Task: estimate the PBEsol result for Ta₄SiC₂ (space group Cmcm, No. 63).
Answer: shear elastic modulus 124 GPa and Young modulus 322 GPa

When Sr2Bi3 (Pnna) is measured, the volume is 35.03 Å³/atom (diffraction).
Q: What does r2SCAN give for Sr₂Bi₃ (space group Pnna, No. 52)?
A: The V/N is 35.8 A^3/atom.

Q: What does a hydrogen-like model (on r²SCAN's band mass) give for Ti on Sc's site in YSc5N6 (space group C2/m) (remark: a hydrogen-like estimate)?
A: The E_C − E_D (HSE06) is 0.00 eV and the HSE06 trap depth of the deepest defect level, relative to the nearest band edge is 0.00 eV.

Task: estimate the r2SCAN result for GaTaO₄ (space group Pnc2, No. 30).
Answer: V/N 10.6 A^3/atom

Task: estimate the r2SCAN result for the (111) facet of TiCo₅ (space group Cmmm, No. 65).
Answer: γ_surf 2.62 J/m²

Q: What does LDA give for InHf3N2 (space group P63/mmc)?
A: The B_0 is 197 GPa.

Task: estimate the r2SCAN result for the (1̄31) facet of Cd₁₅Be₈AuO₂₄ (space group P1, No. 1) (remark: may be polar).
Answer: γ_surf 0.92 J/m²

Task: estimate the r2SCAN result for CaPt₂Ge₂ (space group P4/nmm, No. 129).
Answer: formation energy per atom -0.83 eV/atom

Task: estimate the PBEsol result for Zr₄GaC₂ (space group Cmcm, No. 63).
Answer: B_0 162 GPa

Task: estimate the r2SCAN result for Cu₂SiTeSe₂ (space group Imm2, No. 44).
Answer: shear elastic modulus 31 GPa and Young modulus 80 GPa

Q: What does a fit to the RPA's screening (on r²SCAN's bands) give for Ba₂Sc₂O₅ (space group Pbam, No. 55)?
A: The screening wavenumber is 1.39 Å⁻¹.

Task: estimate the r²SCAN+rVV10 result for Na₃Mg₄Sn₄ (space group Immm, No. 71).
Answer: formation energy per atom -0.23 eV/atom

Experimentally, CaP2O6 (amorphous) has a formation enthalpy of -587 kcal/mol (298 K).
Task: estimate the r2SCAN result for β-CaP₂O₆.
Answer: formation energy per atom -2.72 eV/atom

Q: What does r²SCAN+rVV10 give for Rb₂Hg₃Br₈ (space group Cm, No. 8)?
A: The formation energy per atom is -0.98 eV/atom.

Q: What does r2SCAN give for HfCuSi2 (space group P4/nmm)?
A: The lowest plasma frequency ω_p along any direction is 3.67 eV, the ω_p (maximum over directions) is 4.78 eV, the intraband plasma frequency for a-axis polarisation is 4.78 eV, the b-axis plasma frequency is 4.78 eV, the plasma frequency along the c axis is 3.67 eV and the rms Fermi velocity is 5.78 10⁵ m/s.

Q: What does r²SCAN+rVV10 give for Rb₂HgSnSe₄ (space group I4̄2m, No. 121)?
A: The shear elastic modulus is 14 GPa and the Young modulus is 35 GPa.

Q: What does r²SCAN+rVV10 give for the (001) facet of SbSe₂ (space group C2/m, No. 12)?
A: The electron affinity (semilocal DFT) is 4.05 eV and the ionisation potential from a semi-local functional is 4.73 eV.

Task: estimate the G₀W₀@r²SCAN result for ZrWO5 (space group C2/c).
Answer: offset of the lowest direct bandgap above the fundamental bandgap in one-shot GW before excitonic corrections 0.03 eV

Task: estimate the r²SCAN, against HSE06's band edges result for the Ni interstitial (Niᵢ) in gamma-TaON.
Answer: donor ionization energy 1.00 eV and depth ΔE of the deepest defect level from the closer of E_c and E_v 1.55 eV

Task: estimate the r2SCAN result for MgNiAl₄ (space group Pmma, No. 51).
Answer: transport spin polarization (negative if minority spins dominate) 0.00 %, lowest plasma frequency ω_p along any direction 4.38 eV, ω_p (maximum over directions) 5.60 eV, ρ × λ 16.0 10⁻¹⁶ Ω m², ρλ along the best axis 13.6 10⁻¹⁶ Ω m² and ρλ figure of merit along the least favorable axis 22.3 10⁻¹⁶ Ω m²

Q: What does r²SCAN+rVV10 give for ZrP₂S₇ (space group Fddd, No. 70)?
A: The mass per unit volume is 2.62 g/cc, the ΔE vs. competing phases is -16 meV atom⁻¹ and the cohesive energy E_c is 4.20 eV/atom.

Q: What does the study of doping limits (r²SCAN+rVV10, against HSE06's band edges) give for Sr₂GaBr (space group P2₁/m, No. 11)?
A: The n-type doping limit below the conduction band minimum is -0.29 eV, the p-type doping limit above the VBM is -1.24 eV and the larger of the n-type and p-type doping limits is -0.29 eV.

Q: What does r2SCAN give for MnAl₄ (space group I4/m, No. 87)?
A: The rms Fermi velocity is 4.31 10⁵ m/s, the intraband plasma frequency for a-axis polarisation is 3.66 eV, the b-axis plasma frequency is 3.66 eV and the plasma frequency along the c axis is 4.39 eV.

Task: estimate the r2SCAN result for Ti8O13 (space group R-3).
Answer: magnetization M 0.00 μB per atom

Task: estimate the r2SCAN result for the (100) facet of Sc₂Si₂O₇ (space group P1̄, No. 2) (on: cation).
Answer: adsorption energy of NH₃ at a cation site -1.25 eV

Task: estimate the r²SCAN+U result for TiV₂O₄ (space group P1̄, No. 2) (element: O).
Answer: surface oxygen vacancy formation energy 5.73 eV

Q: What does r2SCAN give for the H interstitial (Hᵢ) in SrCuIn₄ (space group Cmcm, No. 63)?
A: The binding energy of a single interstitial H atom is -0.47 eV, the volume change on inserting one H atom is 6.7 Å3 and the change in total magnetization of the cell upon insertion of one H atom is 0.00 μ_B.

Q: What does r²SCAN+U give for the (11-20) surface of LuZnFeO4 (space group R3m)?
A: The γ_surf is 1.19 J/m².

Task: estimate the r2SCAN result for the (0001) facet of hexagonal perovskite Ba₅Ta₄O₁₅.
Answer: IP 4.96 eV

Task: estimate the HSE06+D3 result for SmGaTe₂ (space group R3̄m, No. 166) (remark: 4f moments left out).
Answer: magnetization M 0.00 μB per atom

In the lab, TbMnO3 (Pnma) shows a bulk modulus of 188 GPa (orthorhombic distorted perovskite, powder, 298 K, Birch-Murnaghan fit, synchrotron high-pressure XRD).
Task: estimate the r²SCAN+U result for TbMnO₃ (space group Pnma, No. 62).
Answer: B_0 174 GPa

Task: estimate the r²SCAN+rVV10 result for the (010) facet of ScZr₂Sb (space group Cmcm, No. 63).
Answer: electron work function 2.89 eV